Computed values

Q: What does rev-vdW-DF2 give for an isolated sheet of orthorhombic TaPtTe5 (Cmcm) (1 layer)?
A: The theoretical band gap is 0.00 eV.

Q: What does HSE06 give for the (001) surface of scheelite-type CaMoO4 (I41/a) (5.7 Å film)?
A: The theoretical band gap is 5.12 eV.
Experiment gives bulk CaMoO4 (tetragonal scheelite, I41/a) a band gap of 3.79 eV (powder, UV-vis diffuse reflectance).

Q: What does HSE06 give for the (100) surface of ThCr2Si2-type SrRh2As2 (4.0 Å film)?
A: The theoretical band gap is 0.00 eV.

Task: estimate the HSE06 result for the (010) surface of monoclinic Nb3WMo2 (Cm) (6.4 Å film).
Answer: theoretical band gap 0.00 eV

Task: estimate the optB88-vdW result for a (110) surface slab of ScAuAg (about 7 Å thick, with Pd for the outermost Ag).
Answer: theoretical band gap 0.00 eV

Q: What does LDA give for cubic PdTl2Cl6 (Fm-3m)?
A: The theoretical band gap is 0.59 eV.

Task: estimate the HSE06 result for the (10-10) surface of rhombohedral Pd2NiAu (R-3m) (5.6 Å film).
Answer: theoretical band gap 0.00 eV

Task: estimate the r2SCAN+rVV10 result for the (101) surface of tetragonal Ta4NiP (P4/mcc) (3.8 Å film).
Answer: theoretical band gap 0.00 eV

Q: What does HSE06 give for the (11-20) surface of trigonal ordered NaTaSe0.5S1.5 (P3m1) (8.5 Å film)?
A: The theoretical band gap is 0.00 eV.

Task: estimate the HSE06 result for the (10-10) surface of trigonal Zn6S5Se (P31m) (17.2 Å film).
Answer: theoretical band gap 3.37 eV

Task: estimate the HSE06 result for a (100) surface slab of HfTaSi (about 11 Å thick (on the ordered crystal's own axes), with Mo for the outermost Ta).
Answer: theoretical band gap 0.00 eV

Task: estimate the BEEF-vdW result for the (11-20) surface of trigonal SrMgAg2Zn2 (P-3m1) (9.0 Å film).
Answer: theoretical band gap 0.00 eV

Q: What does HISS give for the (100) surface of tetragonal BaCrS2 (P4/nmm) (6.8 Å film) (remark: doubtful)?
A: The theoretical band gap is 1.47 eV.

Q: What does HSE03 give for monoclinic HgN2 (C2/m)?
A: The theoretical band gap is 0.94 eV.

Task: estimate the PBEsol result for monoclinic IrCuO3 (C2/m).
Answer: theoretical band gap 0.00 eV

Task: estimate the HISS+SOC result for the (11-20) surface of trigonal InSnSb (P3m1) (8.6 Å film).
Answer: theoretical band gap 0.00 eV

Q: What does LDA give for the (11-20) surface of hexagonal SrPtSb (P-6m2) (6.8 Å film)?
A: The theoretical band gap is 0.00 eV.

Q: What does PBEsol give for the (101) surface of tetragonal W3B2 (P4/mbm) (9.7 Å film)?
A: The theoretical band gap is 0.00 eV.

Task: estimate the HSEsol result for the (010) surface of monoclinic SnTaNbO6 (Cm) (7.7 Å film).
Answer: theoretical band gap 3.76 eV

Task: estimate the HSEsol+SOC result for a (001) surface slab of Au2Cu3 (about 15 Å thick).
Answer: theoretical band gap 0.00 eV

Q: What does LDA give for the (11-20) surface of trigonal CsSrSbBr6 (P312) (11.4 Å film) (remark: doubtful: the cells may differ in a second way, such as a distortion that only some of them made, so their differences needn't come from the stated change)?
A: The theoretical band gap is 2.22 eV.

Task: estimate the HSE06 result for the (100) surface of orthorhombic Ru2AlP (Cmcm) (7.7 Å film).
Answer: theoretical band gap 0.00 eV

Q: What does PBEsol give for monoclinic IrAu2Zn6 (C2/m)?
A: The theoretical band gap is 0.00 eV.

Q: What does r2SCAN+D3(BJ) give for an isolated sheet of orthorhombic TaMoSe4 (Pmma) (1 layer)?
A: The theoretical band gap is 0.00 eV.

Task: estimate the PBEsol result for Ge5C3 (I-42m).
Answer: theoretical band gap 0.17 eV

Q: What does LDA give for the (110) surface of tetragonal Mg4ZrAg5 (P4/mmm) (6.8 Å film)?
A: The theoretical band gap is 0.00 eV.

Task: estimate the TPSS result for cubic PtS2 (Fd-3m).
Answer: theoretical band gap 1.42 eV
Experiment gives PtS2 (P-3m1) a band gap of 0.7 eV (powder, quoted from Hulliger).

Task: estimate the r2SCAN+SOC result for ZnSnBi2 (I-42d).
Answer: theoretical band gap 0.00 eV

Task: estimate the HSE06 result for monoclinic Mo3S2SeTe3 (Cm).
Answer: theoretical band gap 1.17 eV

Q: What does HSE06 give for the (110) surface of tetragonal Sc5ZrAu4 (P4/mmm) (4.7 Å film)?
A: The theoretical band gap is 0.00 eV.

Task: estimate the r2SCAN+D3(BJ)-ATM result for the (11-20) surface of ZnAlPS (R3m) (9.6 Å film).
Answer: theoretical band gap 2.14 eV

Q: What does HSE06 give for triclinic CrPt7 (P-1)?
A: The theoretical band gap is 0.00 eV.